Calculated properties

rhombohedral BaSnF6 (space group R-3), +1.5% (0001) biaxial strain | PET-OMAD-S (machine-learned potential) | E_strain: 1.595 meV per atom | mean in-plane stress σ∥ (positive = tensile): 1.075 GPa
orthorhombic Rb2YTe2F (space group Cmmm) | MS2 (remark: doubtful) | electron band mass: 0.36 m_0
rhombohedral CuAlSe2 (space group R-3m) | GGA-PBE | average volume per atom: 23.0 A^3/atom [experiment: CuAlSe2 (I-42d): volume 21.54 Å³/atom (diffraction)]
GeBiSbTe4 (space group R3m) | PET-OMat-S (machine-learned potential) (remark: doubtful: it includes the strain energy of another functional's geometry) | formation energy: 0.01 eV per atom
tetragonal Cd4SnSiO8 (space group I-4), -1.5% [001] uniaxial strain | GGA-PBEsol | average volume per atom: 14.4 A^3/atom
Al2B3N4P (space group Cm), at 3 GPa | rev-vdW-DF2 | lattice parameter a: 21.92 Å | unit cell dimension b: 2.876 Å | unit-cell parameter c: 3.384 Å | D_calc: 2.701 g/cc | mean NN distance: 1.540 Å | smallest first-neighbour distance of boron: 1.390 Å
Nb2CAl MAX phase (space group P63/mmc) | MACE-MPA-0 (machine-learned potential) | average volume per atom: 14.8 A^3/atom
tetragonal TiCd (space group P4/nmm) | SCAN | calculated electronic band gap: 0.00 eV
oxyvanite (V3O5), -1% (001) biaxial strain | GGA-PBEsol | magnetic moment per atom: 0.60 μ_B/atom
monoclinic H2CdSiO4 (space group Pm) | DFT-LDA | orientationally averaged effective hole mass (harmonic average): 1.208 m_0
hexagonal ordered Si0.5Ge0.5 (space group P-6m2) | Tersoff (force field) | lowest zone-center optical phonon frequency (negative if imaginary): 84.60 cm-1
tetragonal BaTiO3 (space group P4mm), at 8 GPa | PET-OMAD-S+D3(BJ) (machine-learned potential) (remark: doubtful; without LO-TO splitting) | maximum zone-center phonon frequency (no LO-TO splitting): 500 cm-1 [experiment: BaTiO3 (P4mm) at ambient pressure: highest zone-centre phonon 519 cm⁻¹ (polycrystal, Raman)]